DFT results

AlBN2 (space group P-4m2), under biaxial strain of +3% in the (110) plane; DFT (LDA); hole mass (harmonic mean over directions): 0.797 m_e; energy relative to the unstrained cell: 20.41 meV/atom; mean in-plane stress, positive in tension: 13.61 GPa
La2Y3PdPt (space group P-1), under biaxial strain of +1.5% in the (001) plane; N12; theoretical band gap: 0.00 eV
AlAu3O6 (space group C2/m), -0.5% [010] uniaxial strain; DFT-HSE06; volume: 12.2 Å³ per atom
Zr4NiIrGe2Si2 (space group Cm); DFT-HSE06; theoretical band gap: 0.00 eV
InSbSeTe2 (space group R3m); rev-vdW-DF2; volume: 30.1 Å³ per atom
Pb3CdSnTe5 (space group R3m), ordered R3m structure with 7% unlike-atom pairs; DFT-r2SCAN (remark: doubtful); energy relative to the R3m order with 29% unlike pairs: 1.164 meV/atom
CsCrTe2 (space group R3m), under 1 GPa; DFT-PBEsol; net magnetic moment: 0.75 μB per atom
ordered AlSe0.25S0.75 (space group P1), in the Ga4SeS3 lattice; MGGAC; hole mass (harmonic mean over directions): 0.607 m_e
AgCO3 (space group R-3c); OFR2; density of states within about 0.2 eV of the Fermi level: 0.501 states/eV per atom
LaEuMn2O6 (space group P4/mmm); DFT-r2SCAN; density of states within about 0.2 eV of the Fermi level: 0.650 states/eV per atom; spin polarisation near the Fermi level: 100 %; largest spin moment on one atom: 6.332 μB
FeCo2Ru5 (space group Cmmm), on the lattice of FeCo2Ni5; DFT-HSE06; density of states within about 0.2 eV of the Fermi level: 0.571 states/eV per atom
8H-zinc sulfide, under biaxial strain of +1.2% in the (11-20) plane; DFT-r2SCAN; volume: 19.8 Å³ per atom [measured: unstrained ZnS (8-layer polytype, P63mc): volume 19.71 Å³/atom (diffraction)]
Pd3Co2In2 (space group C2/m), under biaxial strain of +1.5% in the (100) plane; DFT-PBEsol; spin polarisation near the Fermi level: -53.66 %; largest spin moment on one atom: 1.588 μB; energy relative to the unstrained cell: 2.418 meV/atom; mean in-plane stress, positive in tension: 1.613 GPa
Ni3InSn2 (space group P6/mmm); WC; density of states within about 0.2 eV of the Fermi level: 0.359 states/eV per atom
SrB2S4 (space group R-3); DFT-r2SCAN; bulk modulus: 29 GPa
Hf4Ru3Zn (space group P4/mmm), under 6 GPa; DFT-PBEsol; volume: 16.2 Å³ per atom